First-principles data

Crystal & Space group & System & observed & Method & Result \\
\hline
KNa3S4 & P-6m2 & - & - & r2SCAN & density 1.99 g/cm³; energy above competing phases 23 meV/atom; cohesive energy 3.01 eV/atom \\
HfTe3 & #12 & - & - & r2SCAN & width of the hyperbolic range of photon energy 0.25 eV; chroma C* 9; lightness L* 67; redness a* 1; yellowness b* 9; least plasma energy over polarisations 1.06 eV \\
KAlF4 & Ima2 & - & KAlF4 (P4/mbm): volume 13.06 Å³/atom (diffraction) & r2SCAN & volume 13.7 Å³/atom \\
La2ZnNiO6 & #148 & - & - & HSE06 & calculated least direct gap 2.66 eV \\
TiTcRuSb & #129 & - & - & PBEsol, Reuss's bound at 300 K & Reuss bulk modulus at 300 K by PBEsol 225.2 GPa \\
LiSb5S8 & P-1 & - & - & r²SCAN+rVV10 & static dielectric constant 40.6 \\
ZnICl & #33 & temperature: 300 & - & Boltzmann equation in PET-OMAD, on a structure that the potential relaxed and DFT didn't & mean lattice thermal conductivity at 300 K by the Boltzmann equation in a learned potential 0.58 W/(m K); lattice thermal conductivity in its best direction at 300 K by the Boltzmann equation in a learned potential 0.67 W/(m K); lattice thermal conductivity in its worst direction at 300 K by the Boltzmann equation in a learned potential 0.45 W/(m K); ratio of the best direction's lattice thermal conductivity to the worst's at 300 K by the Boltzmann equation in a learned potential 1.46; mean lattice thermal conductivity with one isotope of each element at 300 K by the Boltzmann equation in a learned potential 0.58 W/(m K); mean width of the phonons, as a share of their frequency, at 300 K by the Boltzmann equation in a learned potential 5.0 % \\
NaBi & #221 & non-spin-polarized & NaBi (P4/mmm): density 6.65 g/cm³ (X-ray) & r²SCAN+rVV10 & density 7.05 g/cm³; cohesive energy 2.14 eV/atom; states at Fermi level 0.384 per eV per atom \\